DFT results

r²SCAN gives the (01-11) face of calcium zinc phosphide (CaZn2P2) (P-3m1) an ionization potential of 4.01 eV. In the lab, CaZn2P2 (P-3m1) shows an ionisation energy of 5 eV (powder, photoelectron yield spectroscopy).
r²SCAN predicts that the (201) face of FeSi (iron monosilicide) (C2/m) has a work function of 4.24 eV.
r²SCAN predicts that manganese beryllium aluminum boride (MnBe3AlB) (R3m) has a density of 3.87 g/cm³, a cohesive energy of 4.20 eV/atom and a states at Fermi level of 0.208 per eV per atom.
r2SCAN+U+rVV10 predicts that C1 O3 Ti1 (P-1) has a calculated band gap of 2.27 eV.
r2SCAN+U gives lanthanum chromium oxide (La4Cr4O11) (Pm) a largest atomic moment of 2.62 μB, a magnetisation of 0.00 T and a lead of parallel spins over the best other order of -146 meV per magnetic atom.
r²SCAN gives Ag1 F3 Ge1 (Pa-3) a net moment of 0.00 μB per atom.
r2SCAN+U gives LiNiOF (Pmmn) a net moment of 0.00 μB per atom.
r²SCAN gives Ba2BiInO6 (Fm-3m) a density of 7.61 g/cm³, an energy above competing phases of -29 meV/atom and a cohesive energy of 4.72 eV/atom.
r2SCAN+U+rVV10 predicts that Ag1 F2 Mn1 O4 Sb1 (P-1) has a calculated band gap of 0.91 eV.
r2SCAN+rVV10 predicts that Ga1 N1 O6 Zn2 (Cmc21) has a net moment of 0.00 μB per atom.
r²SCAN gives Nb4GaC3 (P63/mmc) an energy of formation of -0.66 eV per atom.
r²SCAN gives the (213) surface of Mg2SiO4 (I4/mmm) (remark: perhaps lowered by a distortion) a surface energy of 0.49 J/m².